Computed values

According to PBE, GeBiGaSe4 [I-4m2, no. 119] (under 4 GPa) has a mean atomic volume of 23.7 Å^3/atom.
According to PBE, ScCoGa5 [P4/mmm, no. 123] (fixed YCoGa5 cell) has a calculated bandgap energy of 0.00 eV.
At the r2SCAN level, Ti3Ni4 [R-3, no. 148] ([11-20]–[1-100] shear strain: +2.25%) shows a calculated bandgap energy of 0.00 eV.
At the PET-OMat-S (machine-learned potential) level, Sr2CrCoO6 [P4/mmm] (remark: without LO-TO splitting) shows a maximum zone-center phonon frequency (no LO-TO splitting) of 512 cm⁻¹.
According to HSE06, TiInO3 [R3c, no. 161] has a calculated bandgap energy of 0.00 eV.
At the PBE level, KTi2TaO6 [P4mm] (remark: not the ground state) shows a magnetic moment of 0.16 Bohr magnetons per atom.
At the PBEsol level, Co3Pt2Cu3 [P-4m2, no. 115] shows a mean atomic volume of 12.1 Å^3/atom.
At the PET-OMat-S (machine-learned potential) level, NaNiO2 [P2_1/c, no. 14] ((001) plane strained biaxially by +2%) shows a mean atomic volume of 10.5 Å^3/atom. In the lab, unstrained NaNiO2 (C2/m) shows a volume of 9.98 Å³/atom (diffraction).